rSCAN gives Cd2ZnF6 (P-3m1) (remark: doubtful) a harmonic average of the effective mass of holes over crystal directions of 3.906 m_0.
r²SCAN gives trigonal CuNiSe₂ (P3m1) (+1% biaxial strain in the (0001) plane) a calculated band gap Eg of 0.00 eV.
rVV10 gives rhombohedral GeSc₂Se₂Te₂ (R3m) (+1% biaxial strain in the (0001) plane) an ε⊥ (normal to the (0001) plane) of -0.726 %.
BLYP predicts that tetragonal Sn₂PbSi (P4̄m2) (on the lattice of Sn2GeSi) has a calculated band gap Eg of 0.00 eV.
rSCAN gives tetragonal Ba₂Ti₂Fe₂As₄O (I4/mmm) (+2.4% biaxial strain in the (001) plane) (remark: doubtful) a DOS near EF (about ±0.4 eV) of 0.636 states/eV per atom.
rSCAN gives WC-type niobium mononitride a DOS near EF (about ±0.2 eV) of 0.089 states/eV per atom.
GGA-PBEsol gives HfZrO4 (C2) a formation enthalpy of -3.55 eV atom⁻¹.
MACE-MPA-0 (machine-learned potential) gives orthorhombic HfZr₂TaO₈ (C222) a lowest optical phonon frequency at Γ (imaginary shown as negative) of 65.37 cm-1.
MS2 gives rhombohedral NiFe (R3̄m) (+1% uniaxial strain along [0001]) a magnetic moment per atom of 1.67 μ_B/atom. In the lab, unstrained Fe0.5Ni0.5 (alloy, Fm-3m) shows a saturation moment per atom of 1.69 μB (experimental value quoted from Swartzendruber et al.).
PET-MAD-S 1.6 (machine-learned potential) gives zinc-blende FeN (F-43m) (-1.2% biaxial strain in the (001) plane) (remark: without LO-TO splitting) a highest-frequency Γ mode without LO–TO splitting of 676 cm-1.
GGA-PBEsol gives TiCoCuAl (P4mm) (+1.6% biaxial strain in the (001) plane) an ε⊥ (normal to the (001) plane) of -1.916 %.
HSE predicts that an isolated sheet of CuO (copper(II) oxide) (on the lattice of SnO) (remark: doubtful: this k-mesh is coarse for a metal) has a WF of 4.80 eV.
SevenNet-0 (machine-learned potential) predicts that rhombohedral perovskite potassium niobium oxide has a lowest optical phonon frequency at Γ (imaginary shown as negative) of 157.0 cm-1.
GGA-PBE predicts that cubic PdSn (Pm3̄m) (remark: doubtful: it includes the strain energy of another functional's geometry) has a ΔE (vs. Pnma phase) of 168.6 meV atom⁻¹.
PBE+U gives SrMgCoF6 (P-31c) an average volume per atom of 14.5 Å³ per atom.
GGA-PBE gives tetragonal InTaO₄ (indium orthotantalate) (P4̄m2) (at 2 GPa) a harmonic average of the effective mass of holes over crystal directions of 1.504 m_0.
PET-OMat-S (machine-learned potential) gives rhombohedral Ni₂HfTiO₆ (R3) (-0.8% biaxial strain in the (0001) plane) an average volume per atom of 10.8 Å³ per atom.
r²SCAN gives monoclinic Cd₂STe (Cm) (+1% biaxial strain in the (010) plane) a unit cell dimension a of 29.10 Å, a unit cell dimension b of 4.360 Å, a lattice parameter c of 7.679 Å, a density ρ of 5.261 g/cc, an avg. NN distance rNN of 2.631 Å and a shortest Cd–neighbor distance in the first coordination shell of 2.543 Å.
r²SCAN gives cubic MnZn (Pm3̄m) a DOS near EF (about ±0.2 eV) of 0.473 states/eV per atom, a mean carrier speed at the Fermi energy of 6.378 10⁵ m/s, a spin polarization near the Fermi level of -41.28 % and a max. atomic spin moment ms of 3.876 Bohr magnetons. Measurements on Mn0.50Zn0.50 (alloy, β1, CsCl type, Pm-3m) find an ordered moment of 3.4 μB (for Mn, canted, total Mn moment, neutron diffraction).
HSE predicts that KAlO2 (Fd-3m) has a calculated band gap Eg of 4.54 eV.
revPBE predicts that tetragonal Rh₂Ni₃Al₁₀ (P4/mmm) has a calculated band gap Eg of 0.00 eV.
EAM (force field) gives AgCuAl (P3m1) (-2.4% uniaxial strain along [0001]) an energy relative to the unstrained structure of 3.998 meV atom⁻¹ and a uniaxial stress σ (positive in tension) of -3.419 GPa.
HSE06@PBE predicts that monoclinic AsPS₃ (C2/m) (on the lattice of AsPSe3) has a calculated band gap Eg of 0.81 eV.
GGA-PBEsol predicts that orthorhombic InAlAs₂ (Amm2) has a density ρ of 5.914 g/cc, an avg. NN distance rNN of 2.720 Å, a unit cell dimension a of 5.439 Å, a unit cell dimension b of 5.487 Å, a lattice parameter c of 5.487 Å and an average first-shell bond length around the As site of 2.901 Å.
GGA-PBEsol predicts that CsW3O9 (P6/mmm) (-0.5% uniaxial strain along [0001]) has an average strain perpendicular to the loading direction of 0.040 %.
PET-MAD-S 1.6 (machine-learned potential) predicts that rhombohedral GaAlAsSb (R3m) (+1% biaxial strain in the (10-10) plane) (remark: without LO-TO splitting) has a highest-frequency Γ mode without LO–TO splitting of 323 cm-1.
PBE0@PBE predicts that GaAl3O6 (R-3) has a calculated band gap Eg of 7.11 eV. Experiment gives GaAl3O6 (alloy, R-3c) a band gap of 7.88 eV (film, XPS energy-loss onset).
GGA-PBEsol predicts that Ti2CN (P4/mmm) (+3% biaxial strain in the (001) plane, other dimensions held) has an avg. NN distance rNN of 2.125 Å, a shortest N–neighbor distance in the first coordination shell of 2.125 Å and a maximum first-shell bond length around nitrogen of 2.187 Å.
PET-OMat-S+D3(BJ) (machine-learned potential) predicts that orthorhombic K₃LiGe₄ (Pnma) has a formation enthalpy of -0.27 eV atom⁻¹.
GGA-PBEsol predicts that rock salt scandium monoselenide has an average volume per atom of 19.6 Å³ per atom. Experimentally, it has a volume of 20.09 Å³/atom (diffraction).
GGA-PBE predicts that orthorhombic CoAuAg₂ (Pmm2) (no spin) (remark: doubtful) has a DOS near EF (about ±0.4 eV) of 1.171 states/eV per atom.
revPBE predicts that cubic Mg₂AuAg (Fm3̄m) (-1.5% biaxial strain in the (111) plane) has a DOS near EF (about ±0.2 eV) of 0.273 states/eV per atom, a mean carrier speed at the Fermi energy of 12.81 10⁵ m/s and an average in-plane stress (tensile positive) of -2.361 GPa.